Simulation summary

orthorhombic V<sub>3</sub>CrIr<sub>4</sub> (Cmmm) was studied in r2SCAN, where its formation energy equals -0.49 eV atom⁻¹. orthorhombic pentamagnesium digallide (Ibam) was studied in r2SCAN, where its average volume per atom equals 20.1 Å³/atom. As measured, it has a volume of 20.68 Å³/atom (diffraction). A neutral S vacancy in defect chalcopyrite CdAl2S4 (I-4) was studied in HSE06, where its change in net spin moment caused by a single vacancy equals 0.00 Bohr magnetons. orthorhombic YIrSn (Pnma) was studied in r2SCAN, where its average volume per atom equals 21.2 Å³/atom. the (110) tetragonal ordered Sn<sub>0.5</sub>Ge<sub>0.5</sub>O<sub>2</sub> surface (I4<sub>1</sub>md) was studied in r2SCAN, where its surface energy σ equals 1.18 J m⁻². triclinic FeSb<sub>3</sub>C<sub>8</sub>N<sub>8</sub>H<sub>20</sub>F<sub>24</sub> (P1) was studied in HSE06+D3, where its formation energy equals -1.15 eV atom⁻¹. the (110) cubic ordered AlSb<sub>0.25</sub>As<sub>0.75</sub> surface (P-43m) was studied in r2SCAN+rVV10, where its depth of the conduction band minimum below the vacuum level in semilocal DFT equals 4.34 eV and its semi-local DFT ionization potential (IP) equals 5.39 eV. hexagonal Ba<sub>3</sub>Fe<sub>2</sub>WO<sub>9</sub> (P6<sub>3</sub>mc) was studied in r2SCAN, where its calculated energy gap equals 2.03 eV. Within HSEsol, orthorhombic La<sub>2</sub>ZnO<sub>4</sub> (Cmce) is found to have a formation energy of -2.96 eV atom⁻¹. Sr16LaSc31O64 (Cm) was studied in r2SCAN, where its mass density equals 4.61 g/cm3, its E<sub>hull</sub> (compound itself excluded from the hull) equals 42 meV per atom and its cohesive energy equals 6.63 eV atom⁻¹. Within r2SCAN, trigonal CaZn<sub>2</sub>Sb<sub>2</sub> (P-3m1) is found to have an elongation of the equilibrium morphology of 1, a flatness of the equilibrium crystal shape of 1.13, a largest {hkl} Wulff area fraction of 80 %, a weighted surface energy γ̄ (Wulff shape) of 0.34 J m⁻², an energy of formation for a particle 5 nanometres in size of -0.489 eV atom⁻¹ and a sphericity (Wulff construction) of 0.84. Within r2SCAN, the (11-28) surface of CaGaGe (P63/mmc) is found to have a WF of 3.86 eV. In5As3S3 (Cm) was studied in r2SCAN, where its formation energy equals -0.53 eV atom⁻¹. Within RPBE, the (100) tetragonal Sc<sub>4</sub>AsS<sub>3</sub> surface (I4/mmm) is found to have an adsorption energy of atomic nitrogen at the GGA-RPBE level of 0.70 eV. the (100) cubic AuBiAs surface (P2<sub>1</sub>3) was studied in r2SCAN, where its r2SCAN molecular adsorption energy of O<sub>2</sub> equals -0.46 eV. The (041) surface of La2Pd4Ga3 (Cmce) was studied in r2SCAN, where its WF equals 3.48 eV. CaRhBi (Pnma) was studied in r2SCAN, where its net magnetization equals 0.00 μB per atom. the (110) cubic PbPtSe surface (P2<sub>1</sub>3) was studied in r2SCAN, where its surface energy σ equals 0.77 J m⁻². cubic AlTi<sub>2</sub>O<sub>4</sub> (Fd-3m) was studied in r2SCAN+U, where its formation energy equals -3.07 eV atom⁻¹. tetragonal ordered Ca<sub>7</sub>Hg<sub>0.5</sub>Zn<sub>0.5</sub>O<sub>8</sub> (P4/mmm) was studied in HSE06, where its average volume per atom equals 13.6 Å³/atom. Within r2SCAN+U, the (11-2) surface of Y5W2O12 (C2/m) (remark: with the H2O split) is found to have an E<sub>ads</sub>(H<sub>2</sub>O) on a metal or metalloid ion of -1.26 eV and an adsorption energy difference (CO minus H<sub>2</sub>O) at a metal or metalloid cation site of 0.38 eV. Within r2SCAN+rVV10, hexagonal LiBaP (P6<sub>3</sub>/mmc) is found to have a bulk modulus B<sub>0</sub> of 43 GPa. Within PBEsol, Ti2ZnIn (P4/mmm) is found to have a bulk modulus B<sub>0</sub> of 115 GPa. Within r2SCAN+rVV10, Bi3Te2Se2 (C2/m) is found to have a mass density of 7.51 g/cm3, an E<sub>hull</sub> (compound itself excluded from the hull) of 78 meV per atom, a cohesive energy of 2.85 eV atom⁻¹ and an electronic density of states at the Fermi level N(E<sub>F</sub>) of 0.38 per eV per atom.